Computed values

Calculations on chalcopyrite silver gallium sulfide (#122) (+3% equibiaxial strain in (110), other strain components zero) with r2SCAN+rVV10 yield a calculated band gap of 1.32 eV. Experimentally, unstrained AgGaS2 (chalcopyrite, I-42d) has a band gap of 2.64 eV (298 K, direct). Calculations on CdMg3O4 (#47) (uniaxially strained by +1.5% along [100]) with DD-RSH-CAM yield a calculated band gap of 4.96 eV. With HSE06, we obtain for As2GaIn3PSb (#8) a calculated band gap of 0.38 eV. With GW (G0W0 from LDA), we obtain for Zr3SnO8 (P-43m) a calculated band gap of 5.70 eV. With HSEsol, we obtain for Ge3S2Se3Sn2 (#160) a calculated band gap of 0.25 eV. Calculations on AgAl3As2Se2 (P-4m2) with LDA yield a calculated band gap of 1.14 eV. With HSE06, we obtain for GeNV2 (#194) a calculated band gap of 0.00 eV. In experiments on it, the band gap is 0 eV (metallic, no gap). With HSE06+D3(BJ), we obtain for HfPt4Se9Te (P3m1) a calculated band gap of 0.00 eV. Calculations on CuLiP6Si4 (#8) with r2SCANh (remark: doubtful) yield a calculated band gap of 0.59 eV. Calculations on orthorhombic potassium niobate (ε_biax = -0.8% in the (010) plane) with DD-r2SCANH yield a calculated band gap of 4.11 eV. With MGGAC, we obtain for Li2ThSnSe4 (P2/m) (-3% biaxial strain in the (001) plane) a calculated band gap of 0.83 eV. Calculations on InSb2Te (P-1) with BLYP yield a calculated band gap of 0.00 eV. With evGW0@r2SCAN, we obtain for 3R-indium monoselenide (at 1.5 GPa) a calculated band gap of 1.36 eV. Experimentally, InSe (γ, R3m) at ambient pressure has a band gap of 1.26 eV (single crystal, 300 K, direct). Calculations on AuO2Rh (#166) (with the lattice vectors of AuCoO2) with HLE17 yield a calculated band gap of 0.93 eV. With HSE12, we obtain for PtS2Se2Ti (#164) (with the lattice vectors of HfPtS2Se2) a calculated band gap of 0.79 eV. With HSE06, we obtain for Ba6MoO12W (#148) a calculated band gap of 4.00 eV.